r²SCAN run on ScHf2Al9 (space group P4/mmm) finished: field gradient Vzz (Sc) = 0.78 ×10²¹ V/m², field gradient's asymmetry (Sc) = 0.00, quadrupole coupling size (Sc) = 4.16 MHz, highest NQR line (Sc) = 0.891 MHz, field gradient Vzz (Hf) = -1.91 ×10²¹ V/m², field gradient's asymmetry (Hf) = 0.00
r2SCAN+rVV10 run on Cs3InS3 (space group C2/m) finished: distance to the next valence band = 0.00 eV
r²SCAN run on ZrMn11B (space group P1) finished: volume = 14 Å³/atom
r2SCAN+rVV10 run on Zr2At3Br3 (space group P-62m) finished: electron mass (in the ab plane) = 0.97 m_e, electron mass (along c) = 2.9 m_e
r²SCAN run on Y5GaAl2 (space group I4/mcm) finished: states at the Fermi level per eV per atom of its element (Y 4d) = 0.81, states at the Fermi level per eV per atom of its element (Ga 4s) = 0.010, states at the Fermi level per eV per atom of its element (Ga 4p) = 0.20, states at the Fermi level per eV per atom of its element (Al 3p) = 0.36
r2SCAN+U run on Li3Cu2HP4O14 (space group P-1) finished: formation energy = -2.2 eV/atom
r²SCAN run on Y3CrAl3Si2 (space group P-62m) (remark: metallic, and in good metals electrons carry most of the heat) finished: bulk over shear modulus = 1.26, longitudinal sound speed = 6.61 km/s, transverse sound speed = 4.11 km/s, mean sound speed = 4.53 km/s, Debye temperature = 500 K, minimum lattice thermal conductivity = 1.1 W/(m K)
r²SCAN run on PuZn3As3 (space group R-3) finished: energy above hull = 0.0 meV/atom, cohesive energy = 2.93 eV/atom, density = 7.24 g/cm³, formation energy with spin-orbit coupling = -0.593 eV/atom
r2SCAN+rVV10 run on Ba2YAlSe5 (space group P-1) finished: electrons per atom (filled shells, Ba 5p) = 6.0, band centre from the valence band top (filled shells, Ba 5p) = -12.28 eV, electrons per atom (filled shells, Y 4d) = 1.8, electrons per atom (filled shells, Al 3p) = 1.8, electrons per atom (filled shells, Se 4p) = 5.0, band centre from the valence band top (filled shells, Se 4p) = -1.64 eV
r²SCAN run on HfTa(PO4)3 (space group R3c) finished: bulk over shear modulus = 2.32, longitudinal sound speed = 6.09 km/s, transverse sound speed = 3.19 km/s, mean sound speed = 3.56 km/s, Debye temperature = 433 K, minimum lattice thermal conductivity = 1.2 W/(m K)
r²SCAN run on Zr5B2Te (space group I4/mcm) finished: volume = 18 Å³/atom
r²SCAN run on Ba3Mg3Al8 (space group Immm) finished: width of hyperbolic range = 0.00 eV, mean interband ε2 from 800 to 2500 nm = 32
r²SCAN run on Ti4CuGa (space group Cmmm) finished: mean Bader charge (Cu) = -1.12 e, mean Bader charge (Ga) = -1.32 e
r²SCAN run on BaAl2Si2 (space group Cmcm) finished: interband ε2 (0.5 eV) = 7.9, interband ε2 (0.75 eV) = 5.4, interband ε2 (1 eV) = 5.3, interband ε2 (1.25 eV) = 6.0, interband ε2 (1.5 eV) = 11, interband ε2 (2 eV) = 24
r2SCAN shifted to the HSE06 gap run on RbCO2F (space group P21/m) finished: refractive index at long wavelengths = 1.44, electronic permittivity = 2.07, refractive index at 589 nm = 1.45, birefringence at long wavelengths = 0.166, birefringence at 589 nm = 0.175, Abbe number = 75
HSE06 run on GeSF2 (space group Pnna) finished: calculated least direct gap = 4.31 eV, calculated band gap with spin-orbit coupling = 4.31 eV
r²SCAN run on RhZnGe (space group I4/mmm) finished: colour CIELAB (L*) = 77, colour CIELAB (a*) = -2, colour CIELAB (b*) = 0.00, colour CIELAB (C*) = 2
r²SCAN run on Sc6Co5Al (space group Immm) finished: magnetisation = 0.15 T, spin polarisation at Fermi level = 1 %
r2SCAN+rVV10 run on Sn6Se5S (space group C2/m) finished: elastic constant (C44) = 50.5 GPa, elastic constant (C55) = 50.9 GPa, elastic constant (C66) = 34.7 GPa, elastic constant (C15) = -22.7 GPa, elastic constant (C25) = 22.7 GPa, elastic constant (C35) = -0.2 GPa
r2SCAN+rVV10 run on Ho4Po3S4 (space group C2/m) (remark: 4f levels left out) finished: energy above hull = 0.0 meV/atom, density = 7.73 g/cm³, formation energy with spin-orbit coupling = -1.834 eV/atom
r²SCAN run on RbAgInF6 (space group C2) finished: calculated band gap = 1.1 eV
r2SCAN+rVV10 run on C6H5N3O4 (space group P-1) finished: electrons per atom (filled shells, N 2p) = 2.3, band centre from the valence band top (filled shells, N 2p) = -6.97 eV
r²SCAN run on Sc2CuAg (space group P4/mmm) finished: interband ε2 (3 eV) = 8.1, interband ε2 (5 eV) = 7.2
r²SCAN run on 1111-type CaFeAsF finished: bulk modulus = 72 GPa; vs measured: CaFeAsF (Cmme): bulk modulus = 89.4 GPa (powder, 40 K, synchrotron XRD in helium)